Calculated properties

According to RPBE, a (01-11)-oriented Sn2AuPd surface (space group P-3m1) has a workfunction of 4.29 eV.
According to PBEsol, a (150)-oriented Sn2Y surface (space group Cmcm) has a workfunction of 3.98 eV.
At the r2SCAN level, the (131) surface of ThCo2Ni3 (space group Cmmm) shows a workfunction of 3.93 eV.
According to r2SCAN, a (103)-oriented PdPrSb2 surface (space group P4/nmm) has a workfunction of 4.06 eV.
According to r2SCAN, a (111)-oriented Ru2ZrY surface (space group P4/mmm) has a workfunction of 3.48 eV.
According to r2SCAN, a (112)-oriented Ta2Ge surface (space group I4/mcm) has a workfunction of 4.15 eV.
At the r2SCAN level, a (11-1)-oriented IrW2Ti8 surface (space group C2/m) shows a workfunction of 3.18 eV.
Experiment gives FeSn (hexagonal kagome (alternating Fe3Sn and Sn2 layers), P6/mmm) a work function of 4.1 eV (film, (0001) face, secondary electron cut-off photoemission). According to r2SCAN, the (10-10) surface of kagome FeSn (space group P6/mmm) has a workfunction of 4.32 eV.
According to r2SCAN, a (001)-oriented Ru2CsS2 surface (space group I4/mmm) has a workfunction of 1.70 eV.
According to r2SCAN, the (110) surface of WRu2Zn (space group Fm-3m) has a workfunction of 4.83 eV.
At the r2SCAN level, the (100) surface of SrPtGe3 (space group I4mm) shows a workfunction of 3.92 eV.
At the r2SCAN level, a (100)-oriented Cu2PdTi surface (space group Pmmn) shows a workfunction of 4.68 eV.